DFT results

formula, symmetry, case, functional, remark, result, observed
PbBr₂, P6₃mc, "2D form, 3-layer", HSE06@PBE, -, calculated minimum direct band gap 3.470 eV, "bulk PbBr2 (Pnma): optical gap 3.93 eV (8 K, two-photon excitation spectroscopy)"
TiSn₃S₄TeSe₃, Cm, -, PET-OMAD-S (machine-learned potential), -, volume 24.4 Å^3/atom, -
Li₂VAlO₄ (100) surface, Pmmn, slab thickness = 10.1 Å, HSE06, -, calculated bandgap 2.99 eV, -
Na3LiS4, P-6m2, "(11-20) surface, 10.8 Å film", PBE+D3(BJ), -, ionisation energy 4.20 eV, -
rock-salt PbSe, Fm-3m, "(110) surface, 8.7 Å film", HSE06@PBE, -, calculated bandgap 1.50 eV, "bulk PbSe (rocksalt, Fm-3m): band gap 0.26 eV (direct)"
cubic double perovskite Ba₂YNbO₆ (110) surface, -, slab thickness = 6.0 Å, PBE, -, ionisation energy 4.98 eV, -
cubic Y₂O₃, -, "neutral oxygen vacancy (V_{O}), periodic cell with 40 atoms", PBE, -, average outward movement of the atoms coordinating the defect site 0.056 Å; maximum host-atom displacement Δr_max 0.087 Å, -
δ-TiN (001) surface, -, slab thickness = 8.4 Å, PBEsol, -, "near-Fermi-level density of states (DOS, window half-width ≈ 0.2 eV) 0.523 states/eV per atom", -
IrGe, -, "(001) slab, approximately 9 Å thick, with Si on the outermost Ge sites", PBEsol, -, "near-Fermi-level density of states (DOS, window half-width ≈ 0.2 eV) 0.337 states/eV per atom", -
BaAl₄, I4/mmm, -, PBEsol, -, "near-Fermi-level density of states (DOS, window half-width ≈ 0.4 eV) 0.289 states/eV per atom", -
Sc₄InN₅, Immm, -, r²SCAN, -, volume 11.7 Å^3/atom, -
HfPt₂S₆, C2/m, "2D form, 2-layer", PBE, -, effective mass of electrons 0.91 mₑ, -
Ti₃CN₂, P-3m1, "titanium-site hafnium (Hf_{Ti}) (next to 3 C and 3 N), doped with 8.33% hafnium", r²SCAN, -, cell length a 3.041 Å; unit-cell edge length c 7.445 Å; avg. dopant–NN distance (6 neighbors) 2.199 Å; relative change in mean atomic volume 2.049 %, -
spinel CuCo₂S₄, -, -, MS2, -, "near-Fermi-level density of states (DOS, window half-width ≈ 0.4 eV) 0.410 states/eV per atom", -
WSSe, P-3m1, -, LDA (VWN), -, calculated bandgap 0.65 eV, "WSSe (P3m1): optical gap 1.84 eV (film, 1 layer, photoluminescence band centre)"
B1 MgO (110) surface, -, slab thickness = 12.0 Å, PBE, -, γ_surf 2.16 J/m2, "MgO (Fm-3m): mean surface energy 1.04 J/m² (total surface energy, extrapolated to 0 K, heat of solution)"
CaBaS₂ (11-20) surface, R-3m, slab thickness = 8.5 Å, WC, -, electron affinity 2.09 eV, -
Ga₃PAsSb, P3m1, -, MACE-MPA-0 (machine-learned potential), -, lowest Γ-point phonon frequency excluding acoustic modes (imaginary reported as negative) 46.35 cm^-1, -
Mg₄ZnO₅, C2/m, "oxygen-site fluorine (F_{O}) (next to 4 Mg and 2 Zn), doped with 20% fluorine", PBEsol, -, calculated largest energy gap near the Fermi level 1.786 eV; calculated HOMO-LUMO energy gap ΔEHL 0.000 eV, -
BaSrHfTiO6, F-43m, "neutral Ba vacancy, 40-atom cell, from the pure elements", MACE-MPA-0+D3(BJ) (machine-learned potential), -, defect formation energy 8.12 eV, -
GeSb₂Te₄, R-3m, -, PBEsol, -, volume 28.9 Å^3/atom, -
Al₂ClF₅, I4/mmm, -, r²SCAN, doubtful, directional harmonic mean hole mass ⟨1/mh*⟩⁻¹ 1.796 mₑ, -
HfSiC₂, -, "(11-20) slab, film thickness ~10 Å, plane indexed on the ordered lattice, V replacing the outermost Hf atoms", vdW-DF-cx, doubtful: the gap is so narrow that the bands may be crossed or inverted, calculated bandgap 0.06 eV, -
Cs2PtCl5F, I4mm, -, PBEsol, -, ⟨ε∞⟩ 3.055; polarization-averaged long-wavelength refractive index 1.748; ne − no -0.075, -